Calculated properties

According to GGA-PBE, UAu2Zn2 (space group #139) has a magnetization M of 0.00 μB/atom.
According to r²SCAN, NaVMoO6 (space group #8) has a mass per unit volume of 3.81 g cm⁻³, a formation energy ΔEcp relative to the most competing phases of 3 meV atom⁻¹ and a cohesion energy of 5.47 eV/atom.
At the r²SCAN+U level, MnSiTeO6 (space group P312) shows a V/N of 10.8 Å3/atom.
At the r²SCAN level, PuCrH9 (space group #187) shows a formation energy of -0.12 eV/atom.
According to HSE, LiF (space group #136) has a theoretical minimum direct band gap of 9.84 eV. Experiment gives LiF (Fm-3m) a band gap of 14.2 eV (single crystal, direct).
According to r²SCAN+U, Cr3O4 (space group Immm) has a V/N of 10.4 Å3/atom.
According to r²SCAN+rVV10, PaRhP (space group #194) has a formation energy of -1.25 eV/atom.
According to r²SCAN+rVV10, MnSnO2(OH)2 (space group Fdd2) has a magnetization M of 0.00 μB/atom.
According to r²SCAN+U+rVV10, FeZrCl6 (space group #163) has a V/N of 25.0 Å3/atom. In the lab, FeZrCl6 (P-31c) shows a volume of 25.20 Å³/atom (diffraction).
According to r²SCAN+U, CoPtRh2O6 (space group Cmmm) has a mass per unit volume of 8.41 g cm⁻³ and a DOS at EF of 0.401 per eV per atom.
According to r²SCAN+D4, Lu(OH)3 (space group #1) has a V/N of 9.8 Å3/atom.
According to r²SCANh, La2Be3H12 (space group #229) has a magnetization M of 0.00 μB/atom.
At the r²SCAN+rVV10 level, RbSb2O3I (space group R3m) shows a mass per unit volume of 4.70 g cm⁻³, a formation energy ΔEcp relative to the most competing phases of 21 meV atom⁻¹ and a cohesion energy of 3.85 eV/atom.
According to r²SCAN, Fe2IrTcO8 (space group P2) has a maximum atomic magnetic moment μ_max of 3.68 μB, a saturation magnetisation μ_0M_s of 0.00 T, a modulus of the electron spin polarization P(EF) of 99 % and a lowest energy among non-FM spin configurations, referenced to FM of -68 meV per magnetic atom.
At the GGA-PBEsol level, NpB2 (space group #191) shows a f-electron excitation energy to the unoccupied bands in the Hubbard-I approximation of 4.7 eV.
According to r²SCAN+rVV10, CsBaInThTe5 (space group #36) has a shear modulus of elasticity of 11 GPa and a tensile modulus of 27.8 GPa.
According to r²SCAN, Sr2VReO6 (space group #225) has a formation energy of -2.70 eV/atom.
According to r²SCAN, KAg2VS4 (space group I-42m) has a theoretical energy band gap of 0.09 eV.
At the r²SCAN level, Li2BeTeBr2 (space group #156) shows a V/N of 24.1 Å3/atom.
According to r²SCAN+rVV10, K3AgO2 (space group #167) has a V/N of 21.2 Å3/atom. In the lab, K3AgO2 (P212121) shows a volume of 21.24 Å³/atom (diffraction).
At the r²SCAN level, ZrCu2Si2 (space group I4/mmm) shows a shear modulus of elasticity of 77 GPa and a tensile modulus of 199 GPa.
At the r²SCAN level, ScNiAl (space group #91) shows a magnetization M of 0.00 μB/atom.
At the AFQMC on cohesion (against r²SCAN+rVV10) level, CsCl-type SrTe shows an auxiliary-field quantum Monte Carlo correction to the cohesive energy of -0.25 eV/atom.
At the HSE level, Sr6GaN5 (space group #193) shows a theoretical minimum direct band gap of 1.18 eV, a mass per unit volume of 4.43 g cm⁻³ and a formation energy ΔEcp relative to the most competing phases of -1 meV atom⁻¹.
According to r²SCAN, Na8Ta2S9 (space group #2) has a magnetization M of 0.00 μB/atom.
At the HSE level, Cu4Mg5S7 (space group #164) shows a theoretical energy band gap of 2.68 eV.
At the r²SCAN level, Na3In3Te2Se4 (space group #160) shows a mass per unit volume of 5.20 g cm⁻³, a formation energy ΔEcp relative to the most competing phases of 44 meV atom⁻¹ and a cohesion energy of 2.97 eV/atom.
According to r²SCAN+D4, β-GaS (space group P63/mmc) has a formation energy of -0.78 eV/atom. In the lab, it shows a formation enthalpy of -209.2 kJ/mol (298 K).
At the r²SCAN level, CaRhIn2 (space group Cmcm) shows a mass per unit volume of 6.97 g cm⁻³, a formation energy ΔEcp relative to the most competing phases of -34 meV atom⁻¹, a cohesion energy of 3.71 eV/atom and a DOS at EF of 0.46 per eV per atom.
According to r²SCAN, Rb3ZnF5 (space group P4/mmm) has a mass per unit volume of 4.27 g cm⁻³, a formation energy ΔEcp relative to the most competing phases of 3 meV atom⁻¹ and a cohesion energy of 3.76 eV/atom.
According to r²SCAN+U, KMnVO4 (space group #63) has a mass per unit volume of 3.12 g cm⁻³.
At the r²SCANh level, Na2ZnCl4 (space group #82) shows a magnetization M of 0.00 μB/atom.